Simulation summary

AmRbCO5 (space group P6_3/mmc) by DFT (PBEsol) => largest local spin magnetic moment μ_spin 3.328 μB
Cr2FeKO8 (space group C2/m) by DFT (PBEsol) (remark: not the ground state) => largest local spin magnetic moment μ_spin 3.733 μB
Al15SiP12As4 (space group Imm2) by r2SCAN meta-GGA (remark: doubtful) => largest local spin magnetic moment μ_spin 0.067 μB
CrSnInF6 (space group P3) by vdW-DF => largest local spin magnetic moment μ_spin 2.783 μB
ZnPVO5 (space group C2/c) by SCAN+rVV10 => largest local spin magnetic moment μ_spin 1.871 μB
Rb4IrO4 (space group C2/m), (010) surface, 6.5 Å film by DFT (PBEsol) (remark: doubtful: two programs disagree under PBEsol) => largest local spin magnetic moment μ_spin 1.236 μB
CrCuBaTeS2 (space group P2_1/m) by r2SCAN+rVV10 => largest local spin magnetic moment μ_spin 3.092 μB
InMnF3 (space group C2/m), (100) surface, 21.6 Å film by HSE06 hybrid DFT (remark: not the ground state) => largest local spin magnetic moment μ_spin 4.398 μB
Rb2OsF2Cl4 (space group C2/m) by DFT (PBEsol) => largest local spin magnetic moment μ_spin 1.056 μB
GaPt3Fe (space group C2/c), (0 1 0)-oriented surface, 7.2 Å thick layer by HSE06 hybrid DFT => largest local spin magnetic moment μ_spin 3.533 μB
In2MnTeO8 (space group Cmmm), (100) surface, 9.9 Å film by HSE06 hybrid DFT => largest local spin magnetic moment μ_spin 2.802 μB
OsRuSrO6 (space group P312), (11-20)-oriented surface, 7.9 Å thick layer by r2SCAN meta-GGA (remark: doubtful) => largest local spin magnetic moment μ_spin 1.735 μB
Cu2MnSiS4 (space group I-42m) by WC => largest local spin magnetic moment μ_spin 4.051 μB [measured: Cu2MnSiS4 (Pmn21): ordered moment 4.1 μB (for Mn, 2 K, neutron powder diffraction)]
FeB4O7 (space group Cmcm) by r2SCAN+rVV10 => largest local spin magnetic moment μ_spin 3.502 μB
Al2GaN3 (space group I-4m2), neutral Ga on the N site (Ga_{N}) (next to 2 Al and 2 Ga), cell size N_atoms = 54 by r2SCAN meta-GGA (remark: doubtful) => largest local spin magnetic moment μ_spin 0.340 μB
AlFeLa2O6 (space group C2/m) by PBEsol+U => largest local spin magnetic moment μ_spin 4.280 μB
CrCdTlCl6 (space group P312) by r2SCAN meta-GGA => largest local spin magnetic moment μ_spin 2.828 μB
SnMn4O8 (space group C2/m) by SCAN (remark: not the ground state) => largest local spin magnetic moment μ_spin 3.731 μB
CrLiGe2O6 (space group C2/c), (0 0 1)-oriented surface, 10.2 Å thick layer by HSE06 hybrid DFT => largest local spin magnetic moment μ_spin 2.536 μB
RbCl (space group R3m), S substituting for Cl (site 2 of 2), 12.5% S by CAM-B3LYP (remark: doubtful: differences from other cells or methods may come from unequal k-meshes, smearings or other settings) => largest local spin magnetic moment μ_spin 0.516 μB
BiCr4Se8 (space group R-3m) by sX-LDA => largest local spin magnetic moment μ_spin 3.645 μB
CeBaI4 (space group C2/c) by HSE06 hybrid DFT => largest local spin magnetic moment μ_spin 1.131 μB
Gd2O3, (11-20) film, about 7 Å thick, with Ga for the outermost Gd by r2SCAN meta-GGA => largest local spin magnetic moment μ_spin 6.852 μB
CoB2O4 (space group C2/c) by DFT (PBEsol) (remark: not the ground state) => largest local spin magnetic moment μ_spin 2.563 μB